Computed values

c-BN, ε_[001] = +2.4%, uniaxial by HISS -> average volume per atom 5.8 Å³/atom [expt.: unstrained BN (F-43m): volume = 5.91 Å³/atom (diffraction)]